Calculated properties

* hexagonal tantalum diselenide (P63/mmc), nanosheet, 4 monolayers: DFT (LDA) work function 5.70 eV [observed: TaSe2 (P63/mmc): work function 5.5 eV (film, 4 layers, in-situ ultraviolet photoemission)]
* WSiC2 (P3m1), (11-20) surface, 4.6 Å film: DFT (PBEsol) work function 4.49 eV
* platinum monogermanide, film, in (010) orientation,, roughly 7 Å in thickness, outermost Pt sites occupied by Co: DFT (PBEsol) work function 4.60 eV
* BiSbSe3, As on the Se site (As_Se) (next to 3 Sb) in a sheet, site fraction 1/21: DFT (PBEsol) (remark: doubtful) work function 5.43 eV